Simulation summary

compound; symmetry; case; method; remark; result; expt.
ZnCs2Si; Cmcm, orthorhombic; -; r2SCAN+SOC; doubtful; average electron effective mass 0.50 m_0; -
Cd2RaP2; P-3m1, trigonal; (11-20) face, film thickness 6.6 Å; HSE06; -; calculated band gap 1.0 eV; -
PdPt2Sr4; R-3m, rhombohedral; -; HSE06; -; "electronic DOS in a window of about ±0.4 eV centered on the Fermi energy 0.262 states/eV per atom; Voigt–Reuss–Hill shear modulus 19.79 GPa; Young's modulus (Voigt–Reuss–Hill average) 51.14 GPa; elastic modulus C11 66.63 GPa; elastic modulus C12 27.10 GPa; elastic modulus C13 30.56 GPa"; -
LuMn4Al8; C2/m; Ni substituting for Al (14-fold site), 1 in 16; r²SCAN; -; substitution energy 0.8 eV; -
PdZrSi; P-62m, hexagonal; (10-10) face, film thickness 22.8 Å; HSE06; -; calculated band gap 0.0 eV; -
B2 IrSc; -; (110) face, film thickness 9.0 Å; HISS; doubtful; workfunction 4.2 eV; -
MgScPd6; P4/mmm; neutral Mg-on-Pd antisite (next to 8 Pd and 4 Sc), 32-atom cell; r2SCAN+rVV10; -; electronic DOS in a window of about ±0.4 eV centered on the Fermi energy 0.658 states/eV per atom; -
SnGeO2; P4/nmm; neutral H interstitial, 32-atom cell, from the pure elements; HSE06; doubtful: it includes the strain energy of another functional's geometry; formation enthalpy 1.2 eV; -
Ag2AuSiSe4; I-42m, tetragonal; point defect Al_Si, substitution level 1/4; r²SCAN; -; electronic DOS in a window of about ±0.4 eV centered on the Fermi energy 0.495 states/eV per atom; -
Cu9Ca2Sr; C2/m, monoclinic; (100) face, film thickness 4.2 Å; PBEsol; -; calculated band gap 0.0 eV; -
V3Ag2S6Se; P-62m, hexagonal; (10-10) face, film thickness 4.7 Å; HSE06; -; calculated band gap 0.0 eV; -
NiRhP; P-62m, hexagonal; (10-10) face, film thickness 10.2 Å; optB88-vdW; -; electronic DOS in a window of about ±0.2 eV centered on the Fermi energy 0.684 states/eV per atom; -
BiSrLi; Pnma, orthorhombic; (100) face, film thickness 12.1 Å; HSE06; -; "average nearest-neighbour interatomic distance 2.986 Å; extent of the slab's atomic coordinates along the surface normal 14.24 Å; minimum interatomic distance 2.733 Å"; -
In7P2Sb5; P1, triclinic; point defect Ge_Sb (site 5 of 5), substitution level 1/10; r²SCAN; -; calculated E_LUMO − E_HOMO 0.000 eV; -
Ta5Nb3N8; Amm2; -; OFR2; -; electronic DOS in a window of about ±0.4 eV centered on the Fermi energy 0.180 states/eV per atom; -
Cu3Ag5; P-4m2, tetragonal; neutral point defect V_Ag (site 2 of 4), Cu-rich case, periodic cell with 32 atoms; SevenNet-0 (machine-learned potential); -; formation enthalpy 0.7 eV; -
Sc7Y3; C2/m, monoclinic; (010) face, film thickness 4.7 Å; LDA; -; workfunction 2.9 eV; -
Ir5Mo; C2/m, monoclinic; -; HSE12+SOC; -; calculated band gap 0.0 eV; -
ZnTi2N; P63/mmc, hexagonal; point defect Si_Zn, substitution level 1/8; LDA; -; electronic DOS in a window of about ±0.4 eV centered on the Fermi energy 0.513 states/eV per atom; -
delafossite AlCuO2; R-3m, rhombohedral; point defect Co_Al, substitution level 1/16; HISS; -; "calculated largest gap near EF 3.701 eV; calculated E_LUMO − E_HOMO 3.701 eV"; -
AuCo2Se4; I41/amd, tetragonal; -; r²SCAN; -; "cell length a 7.206 Å; unit cell dimension c 10.19 Å"; -
CaScNi2Al4; Amm2; (010) surface, 4.0 Å film; HSE06; -; workfunction 3.4 eV; -
InLaO3; Imma, orthorhombic; -; HSE06; -; average volume per atom 14 Å3/atom; InLaO3 (Pnma): volume 13.97 Å³/atom (295 K, diffraction)
Ni4PtCo2; Imm2, orthorhombic; (010) face, film thickness 3.5 Å; r²SCAN; -; net magnetic moment μ 1.1 μB per atom; -